Calculations on AgPtCuAl5 in P4mm (-1.5% uniaxial strain along [001]) with HSE06 yield a density of states within about 0.2 eV of the Fermi energy of 0.239 states/eV per atom.

With PET-MAD-S 1.6 (machine-learned potential), we obtain for NaIn3As2Se2 in P-4m2, #115 a GH of 12.37 GPa, an E_VRH of 33.67 GPa, a C11 of 74.00 GPa, a C12 of 16.78 GPa, a C13 of 31.01 GPa and a C33 of 56.12 GPa.

Calculations on PbTiO3 in R3c, #161 with PBEsol yield a volume of 12.3 Å^3/atom. In the lab, PbTiO3 (P4mm) shows a volume of 12.68 Å³/atom (298 K, diffraction).

With PBEsol, we obtain for Pd2AlSn in P2_1/c, #14 a formation energy per atom of -0.67 eV atom⁻¹.

Calculations on InAlSb2 in R3m (+1% biaxial strain in the (0001) plane) with mBJ yield a harmonic mean of the directional hole effective masses of 0.145 m0.

Calculations on rhombohedral BiFeO3 in R3c (+5.4% shear strain between [0001] and [11-20]) with vdW-DF-cx yield a calculated min. direct gap of 0.882 eV.

Calculations on Y2Pd4In3 in P-3m1, #164 with HLE17 yield a density of states within about 0.2 eV of the Fermi energy of 0.511 states/eV per atom.

With MACE-MPA-0 (machine-learned potential), we obtain for Mg7Se5Te2 in R3m a C44 of 13.60 GPa, a Hill-averaged Poisson ratio of 0.341, a polycrystalline P-wave velocity of 4.500 km s⁻¹, a polycrystalline transverse sound velocity of 2.213 km s⁻¹ and an elastic-constant Debye temperature TD of 240.7 K.

With PBEsol, we obtain for Sc3SnN2 in P6_3/mmc, #194 (remark: without LO-TO splitting) a highest Γ-point phonon frequency of 543 1/cm.

With PBEsol, we obtain for Pd2CoSn4 in C2/m a volume of 19.4 Å^3/atom.

Calculations on CdSnAs2 in Amm2, #38 with PET-OMAD-S (machine-learned potential) yield a formation energy per atom of -0.04 eV atom⁻¹. As measured, CdSnAs2 (I-42d) has a formation enthalpy of -60.7 kJ/mol.

With r²SCAN, we obtain for Y6CoBiSb in P-6, #174 (+1% (10-10) biaxial strain) (remark: doubtful: the average over energy may be far from the value at the Fermi level itself, and can even change the other way) a density of states within about 0.2 eV of the Fermi energy of 1.219 states/eV per atom.

With r²SCAN, we obtain for ZrTiSi2Se2 in P4mm a C11 of 242.8 GPa, a C12 of 61.54 GPa, a C13 of 58.34 GPa, a C33 of 22.22 GPa and a C44 of 68.97 GPa.

Calculations on RuSb4 in C2221 with r2SCAN+D3(BJ) yield a formation energy per atom of -0.13 eV atom⁻¹.

Calculations on CaMnIrGe2 in I-4m2 with BEEF-vdW yield a volume of 18.2 Å^3/atom.

With r2SCAN+rVV10, we obtain for NbHf2Se2Te4 in P3m1, #156 a volume of 28.5 Å^3/atom.

With PBEsol, we obtain for LaLuAl2O6 in P-3m1, #164 a volume of 12.4 Å^3/atom.

With rSCAN, we obtain for TaSnSi6C4Ge4 in Amm2, #38 (remark: doubtful: it includes the strain energy of another functional's geometry) a formation energy per atom of 0.33 eV atom⁻¹.

Calculations on ScHfTi2N4 in P2/m, #10 with WC (remark: doubtful: it includes the strain energy of another functional's geometry) yield a formation energy per atom of -2.22 eV atom⁻¹.

Calculations on PbCdTe2 in P3m1, #156 with LDA (remark: doubtful) yield a harmonic mean of the directional hole effective masses of 0.410 m0.

With r2SCAN+D3(BJ), we obtain for Sb2Ga2SSe5 in Cm, #8 a formation energy per atom of -0.41 eV atom⁻¹.

Calculations on Pt5Se9Te in Cm, #8 (uniaxially strained by -2.4% along [001]) with GAM yield a density of states within about 0.4 eV of the Fermi energy of 0.293 states/eV per atom.

Calculations on CO2 in P42/mnm (at 8 GPa) with LAK yield a median energy of optical excitations of 10.43 eV.

With MACE-MPA-0 (machine-learned potential), we obtain for Co12Ag3Pd in P-6m2 a lowest ω_opt(Γ) (< 0 if imaginary) of 31.86 1/cm.

Calculations on CdHfN2 in I4_1/amd, #141 with vdW-DF-cx (remark: doubtful: it includes the strain energy of another functional's geometry) yield a formation energy per atom of -1.09 eV atom⁻¹.

With r2SCAN+rVV10, we obtain for W2MoVTe8 in P3m1, #156 (-1.5% (0001) biaxial strain) a net spin moment of 0.08 μB per atom.

Calculations on CuInSiTe4 in I-4, #82 with HSE06 yield a bulk modulus B of 28 GPa.

Calculations on NbRe3Se6Te2 in P3m1 with HSE06+D3(BJ) (remark: doubtful: it includes the strain energy of another functional's geometry) yield a formation energy per atom of -0.25 eV atom⁻¹.

With optB88-vdW, we obtain for Pt3Ir2Al in Cmmm, #65 a formation energy per atom of -0.27 eV atom⁻¹.

Calculations on Al3AuO6 in P-1, #2 with HSE06 yield a calculated min. direct gap of 3.532 eV.

Calculations on ZrPt2Se6 in C2/m, #12 (-2.4% (001) biaxial strain) with PET-MAD-S 1.6+D3(BJ) (machine-learned potential) yield a volume of 21.9 Å^3/atom.

With PET-OMat-S (machine-learned potential), we obtain for Cr4Co2CAs in P-3m1, #164 (lattice fixed to that of Cr4Zn2CAs) a bulk modulus B of 114 GPa.